DFT results

RbCuMnTe2 (space group I-4m2) by r2SCAN+rVV10 → volume 28.0 Å³/atom
Sm3Re2O9 (samarium rhenium oxide) (space group #2) by r²SCAN → volume 12.9 Å³/atom; vs lab value: volume = 12.95 Å³/atom (diffraction)
SrRuO4Cl (space group #2) by r²SCAN → volume 19.0 Å³/atom
LuRhIn (space group Pnma) by r²SCAN → volume 20.3 Å³/atom; vs lab value: volume = 20.16 Å³/atom (diffraction)
CsK2GaBr4 (space group Cmcm) by r2SCAN+rVV10 → volume 37.4 Å³/atom
Ca3ScAl8 (space group P3m1) by r²SCAN → volume 20.4 Å³/atom
Hf2Pd4In3 (space group P-3m1) by r²SCAN → volume 18.1 Å³/atom
Li4InF7 (lithium indium fluoride) (space group #216) by r²SCAN → volume 12.7 Å³/atom
potassium tetrahydridozincate (space group #62) by r²SCAN → volume 16.2 Å³/atom
Ti5SnN (titanium tin nitride) (space group #71) by r²SCAN → volume 15.3 Å³/atom
LaMn3Ga4O12 (lanthanum manganese gallium oxide) (space group #204) by r2SCAN+U → volume 10.2 Å³/atom
Zr4TiBi (space group C2/c) by r²SCAN → volume 23.1 Å³/atom
Rb2TeF7 (space group #15) by r²SCAN → volume 17.1 Å³/atom
LaPt4Sn (space group F-43m) by r²SCAN → volume 19.1 Å³/atom
Ca2CuO2Br (space group #166) by r²SCAN → volume 19.0 Å³/atom
Cs2GeCl4 (space group #139) by r2SCAN+rVV10 → volume 33.2 Å³/atom